{"formula": "ZnB4Pb", "sg": "Pmmm", "xc": "DFT (PBEsol)", "formation energy [eV/atom]": 0.6}
{"formula": "Cu2InGaO4", "sg": "P-3m1", "xc": "RPBE", "formation energy [eV/atom]": -1.1}
{"formula": "AlGa3Sb2As2", "sg": "Cm", "xc": "DFT (PBE)", "formation energy [eV/atom]": -0.3}
{"formula": "PbHgTe2", "sg": "P-4m2", "xc": "r2SCAN meta-GGA", "remark": "doubtful: it includes the strain energy of another functional's geometry", "formation energy [eV/atom]": -0.2}
{"formula": "SnHf2GeO8", "sg": "P2/m", "xc": "r2SCAN meta-GGA", "remark": "doubtful: it includes the strain energy of another functional's geometry", "formation energy [eV/atom]": -2.8}
{"formula": "Mo3Si3C5", "sg": "Cm", "xc": "PET-OMat-S (machine-learned potential)", "formation energy [eV/atom]": 0.4}
{"formula": "Sn2ZrPb3O9", "sg": "Pmm2", "xc": "vdW-DF-cx", "formation energy [eV/atom]": -2.0}
{"formula": "RuCo4Si10", "sg": "Immm", "xc": "DFT-LDA", "remark": "doubtful: it includes the strain energy of another functional's geometry", "formation energy [eV/atom]": -0.5}
{"formula": "MoHgCsS4", "sg": "F-43m", "xc": "PET-OMat-S (machine-learned potential)", "formation energy [eV/atom]": -0.4}
{"formula": "TaPb2TiO6", "sg": "Fm-3m", "xc": "rSCAN", "remark": "doubtful: it includes the strain energy of another functional's geometry", "formation energy [eV/atom]": -2.5}
{"formula": "SnSi11", "sg": "C222", "xc": "DFT (PBEsol)", "formation energy [eV/atom]": 0.2}
{"formula": "AgCo", "sg": "P2/m", "xc": "MACE-MPA-0 (machine-learned potential)", "formation energy [eV/atom]": 0.4}
{"formula": "AlB3N3Sb", "sg": "Pmm2", "xc": "PET-OMAD-S (machine-learned potential)", "remark": "doubtful: it includes the strain energy of another functional's geometry", "formation energy [eV/atom]": -0.2}
{"formula": "Sn2PdAg5", "sg": "Pm", "xc": "DFT (PBE)", "remark": "doubtful: it includes the strain energy of another functional's geometry", "formation energy [eV/atom]": -0.1}
{"formula": "GaV4Te8", "sg": "F-43m", "xc": "DFT-LDA", "remark": "doubtful: it includes the strain energy of another functional's geometry", "formation energy [eV/atom]": -0.2}
{"formula": "Co2Si (dicobalt silicide)", "sg": "P6_3/mmc", "xc": "DFT (PBE)", "formation energy [eV/atom]": -0.4, "observed": "Co2Si (Pnma): formation enthalpy = -115 kJ/mol (298 K)"}
{"formula": "VCu3I6O18", "sg": "P-1", "xc": "PBE+U", "formation energy [eV/atom]": -0.9}
{"formula": "PdSb (palladium monoantimonide)", "sg": "P6_3/mmc", "case": "initially wurtzite", "xc": "RPBE", "formation energy [eV/atom]": -0.2}
{"formula": "Bi3SbTe6", "case": "sheet", "xc": "DFT (PBEsol)", "formation energy [eV/atom]": -0.2}
{"formula": "GeBiSbTe4", "sg": "I-4m2", "xc": "DFT (PBEsol)", "formation energy [eV/atom]": 0.0}
{"formula": "Ag3SbSe3", "sg": "R3c", "xc": "PET-OMat-S+D3(BJ) (machine-learned potential)", "formation energy [eV/atom]": -0.1}
{"formula": "NbV2CN2", "sg": "Pm", "xc": "MACE-MPA-0 (machine-learned potential)", "formation energy [eV/atom]": -0.6}
{"formula": "TiBiLaScO6", "sg": "R3", "xc": "DFT (PBEsol)", "formation energy [eV/atom]": -2.9}
{"formula": "CoAgAsCl", "sg": "R3m", "xc": "DFT (PBEsol)", "formation energy [eV/atom]": -0.2}
{"formula": "ordered Cd0.8Hg0.2S", "sg": "R3m", "xc": "PET-OMat-S (machine-learned potential)", "formation energy [eV/atom]": -0.5}
{"formula": "ZrTi2PbO6", "sg": "P4/mmm", "xc": "r2SCAN meta-GGA", "remark": "doubtful: it includes the strain energy of another functional's geometry", "formation energy [eV/atom]": -2.6}
{"formula": "ZnHgSTe", "sg": "R3m", "xc": "DFT (PBE)", "formation energy [eV/atom]": -0.3}
{"formula": "SrTiO3 (strontium titanium oxide)", "sg": "P4mm", "xc": "DFT (PBE)", "formation energy [eV/atom]": -3.2, "observed": "SrTiO3 (Pm-3m): formation enthalpy = -1671 kJ/mol, or -3.463 eV/atom (298 K, Kubaschewski's thermochemical tables)"}
{"formula": "Zn4SSeTe2", "sg": "P3m1", "xc": "MACE-MPA-0 (machine-learned potential)", "formation energy [eV/atom]": -0.6}
{"formula": "AsAlNSb", "sg": "P3m1", "xc": "vdW-DF", "remark": "doubtful: it includes the strain energy of another functional's geometry", "formation energy [eV/atom]": 0.3}
{"formula": "SnGeSSe", "sg": "R3m", "xc": "DFT-LDA", "remark": "doubtful: it relaxed to a cell whose proportions differ from the given one's by over 8%", "formation energy [eV/atom]": -0.4}
{"formula": "NiAs-type manganese monoantimonide", "sg": "P6_3/mmc", "xc": "SevenNet-0 (machine-learned potential)", "formation energy [eV/atom]": 0.0, "observed": "formation enthalpy = -27.2 kJ/mol (hexagonal, 298 K)"}